Simulation summary

[mBEEF] AuCu3 in P63/mmc, on the lattice of PdCu3: density of states N(E) averaged over approximately E_F ± 0.2 eV = 0.302 states/eV per atom
[HSE06 hybrid DFT] tetragonal ScTaO4 in I-4m2, no. 119: E_f = -3.34 eV per atom
[HSE03] triclinic HfScAu8Zn2 in P-1, no. 2: density of states N(E) averaged over approximately E_F ± 0.4 eV = 0.299 states/eV per atom, enthalpy of mixing ΔH_mix from the C2/m end members HfAu4Zn and ScAu4Zn = -3.408 meV/atom
[r2SCAN meta-GGA] cubic TaMoZn4 in F-43m, no. 216: calculated density = 10.59 g/cm^3, mean nearest-neighbour (NN) spacing = 2.599 Å, unit cell dimension a = 6.963 Å, average nearest-neighbor distance at the 16-coordinate Ta site = 2.920 Å
[DFT (PBEsol)] monoclinic MgIn2S2Te2 in C2, no. 5: bulk elastic modulus = 28 GPa
[HSE06 hybrid DFT] RbK5P2 in P3m1, +1.5% biaxial strain in the (0001) plane: computed electronic band gap = 0.70 eV
[r2SCAN meta-GGA] hexagonal CsBeSb in P-6m2, no. 187: m_h* (harmonic average over directions) = 0.298 mₑ
[DFT-LDA] WIr7 in Fm-3m: computed electronic band gap = 0.00 eV
[PET-OMat-S (machine-learned potential)] Ta2W2Co in I4/mmm (remark: not the ground state): bulk elastic modulus = 234 GPa
[DD-r²SCANH+SOC] trigonal Hf2SnS2Se4 in P3m1, no. 156: computed lowest direct band-gap energy E_dir = 2.123 eV
[r2SCAN meta-GGA] cubic RuCuGaAl in F-43m, no. 216, at the lattice parameters of RuPdGaAl: density of states N(E) averaged over approximately E_F ± 0.2 eV = 0.429 states/eV per atom, Fermi velocity averaged over the Fermi surface = 6.654 10⁵ m/s, Drude ħω_p (rms average over x, y and z) = 6.408 eV, direction-averaged ρλ = 9.057 10⁻¹⁶ Ω m²
[optPBE-vdW] monoclinic AlIn3GeO8 in Cm, no. 8: computed electronic band gap = 1.49 eV
[HSE06 hybrid DFT] tetragonal Ta2NbRu in P4/mmm, no. 123, (100) in-plane biaxial strain of -0.75% (remark: without LO-TO splitting): top zone-centre optical mode = 263 1/cm
[PET-OMat-S (machine-learned potential)] tetragonal Au2CuSiTe4 in I-4, no. 82: C44 = 22.66 GPa, Poisson's ratio from the Hill-averaged bulk and shear moduli = 0.361, polycrystalline longitudinal sound velocity = 3.248 km s⁻¹, isotropic aggregate V_S = 1.513 km s⁻¹, Debye temperature (elastic) = 165.4 K
[WC] cubic CaRuPdIn in F-43m, no. 216: E_f = -0.22 eV per atom
[HISS] rutile SnO2 in P4_2/mnm, no. 136, [110] axis strained uniaxially by +1.6%: atomic volume = 11.9 Å^3/atom [expt.: unstrained SnO2 (P42/mnm): volume 11.92 Å³/atom (diffraction)]
[optB86b-vdW] tetragonal KAlO3 in P4mm, no. 99: computed electronic band gap = 0.00 eV
[r2SCAN meta-GGA] orthorhombic HfSeH2 in Pmn2_1, no. 31, [100] axis strained uniaxially by -1%: atomic volume = 11.9 Å^3/atom
[rVV10] orthorhombic HgO, shear strain of +1.12% between the [100] and [001] directions: lowest optical-branch frequency at the BZ center (negative for an imaginary mode) = 36.19 1/cm
[PBEsol+DMFT] TiTaNbAl5 in P4/mmm: largest lasting magnetic moment of any d shell in the paramagnetic regime = 0.104 Bohr magnetons, maximum equal-time d-shell moment = 1.685 Bohr magnetons, quasiparticle mass enhancement factor m*/m_b = 1.071
[DFT (PBEsol)] monoclinic SrAuO2 in C2/m, no. 12: computed lowest direct band-gap energy E_dir = 1.774 eV
[DFT-LDA] tetragonal LaCu2SnGe in I4mm, no. 107: atomic volume = 18.9 Å^3/atom
[r2SCAN meta-GGA] tetragonal YMn2Ga2C in P4/mmm, no. 123 (remark: without LO-TO splitting): top zone-centre optical mode = 525 1/cm
[PET-OMat-S (machine-learned potential)] trigonal InAl2N3 in P-3m1, no. 164, [11-20] axis strained uniaxially by +0.8%: strain-induced change in total energy = 0.675 meV/atom, uniaxial stress (tension positive) = 2.712 GPa